Calculations on hexagonal Eu4OI6 (P6_3mc, No. 186) with PBE+U yield a largest spin moment on one atom of 6.740 μB.
With PBEsol, we obtain for monoclinic manganese oxide (Mn5O8) (C2/m, No. 12) ([010] axis strained by -3.6%, remaining dimensions unchanged) a largest spin moment on one atom of 3.817 μB. Experimentally, unstrained Mn5O8 (C2/m) has an ordered moment of 3.8 μB (for Mn, 9 K, neutron powder diffraction).